Computed values

With PBEsol, we obtain for FeRuTe₄ (space group #10) (uniaxial ε_[010] = +2%, ε_⊥ = 0) a strain energy of 5.395 meV per atom and a uniaxial stress σ (positive in tension) of 3.998 GPa.

Calculations on O₈Sn₇Zn (space group #25) ((001) plane strained biaxially by -0.5%) with r2SCAN yield a theoretical electronic band gap of 0.79 eV.

Calculations on B₂CS (space group #160) ((112̄0) plane strained biaxially by +1.2%) with PBEsol yield a cell parameter a of 2.914 Å, a lattice constant c of 14.99 Å, a mass per unit volume of 2.991 g/cm3, an average nearest-neighbor distance ⟨d_NN⟩ of 1.689 Å, a d_min(C–first shell) of 1.581 Å and a largest C–ligand distance in the first coordination shell of 1.716 Å.

Calculations on As₂GaSc (space group #156) with rSCAN (remark: doubtful: it includes the strain energy of another functional's geometry) yield a ΔH_f of -0.74 eV per atom.

With PBEsol, we obtain for Cr₅N₁₂Ta₅ (space group #150) a mass per unit volume of 10.25 g/cm3, an average nearest-neighbor distance ⟨d_NN⟩ of 2.036 Å, a cell parameter a of 4.983 Å, a lattice constant c of 10.04 Å and an average of the 6 shortest interatomic distances from the Cr site of 2.033 Å.

With LDA, we obtain for BiBr₈Nb (space group #12) a mean atomic volume of 28.0 Å³ per atom.

Calculations on P₂ScTa (space group #156) with PET-MAD-S 1.6 (machine-learned potential) yield an arithmetic mean of the Voigt and Reuss shear moduli of 75.02 GPa, an aggregate Young's modulus Y (VRH) of 188.6 GPa, a highest Γ-point phonon frequency of the simulation cell of 437.2 1/cm and an E − E(P6̄m2 order, 30% unlike pairs) of 20.62 meV per atom.

With HSE06@PBE, we obtain for a two-dimensional (2D) nanosheet of GaTe (isotropic in-plane strain of +1.2%) an ionization potential (IP) of 5.62 eV.

Calculations on Bi₂GaInO₆ (space group #164) with MACE-MPA-0 (machine-learned potential) yield a ΔH_f of -1.24 eV per atom.

With r2SCAN, we obtain for Cd₄SSe₂Te (space group #156) a CBM effective mass of 0.10 m₀.

Calculations on LaYAlGaO6 (space group R3) (+3% biaxial strain in the (0001) plane) with PBE yield a mean atomic volume of 11.9 Å³ per atom.

With r2SCAN, we obtain for AlNbO₄ (space group #115) (lattice fixed to that of ScNbO₄) a directionally averaged hole effective mass (harmonic mean) of 1.030 m₀.

With PBEsol, we obtain for a two-dimensional (2D) nanosheet of S₂W (uniaxial strain ε_yy = +1.6%, y in-plane and ⊥ shortest lattice vector) an electron affinity (EA) of 3.91 eV.

With MACE-MPA-0 (machine-learned potential), we obtain for Ca₂O₄S₂TiZr (space group #107) (remark: without LO-TO splitting) a maximum zone-center phonon frequency (no LO-TO splitting) of 683 1/cm.

With PBEsol, we obtain for cubic BaFeO₃ (AFM, alternating (001) planes) a cell parameter a of 3.909 Å, a mass per unit volume of 6.705 g/cm3 and an average nearest-neighbor distance ⟨d_NN⟩ of 2.111 Å. Experiment gives BaFeO3 (cubic perovskite, Pm-3m) a = 3.97 Å (powder). Experiment gives BaFeO3 (perovskite type) a density of 6.303 g/cm³ (X-ray cell volume).

Calculations on CeHfO₄ (space group #15) with rSCAN (remark: doubtful: it includes the strain energy of another functional's geometry) yield a ΔH_f of -3.80 eV per atom.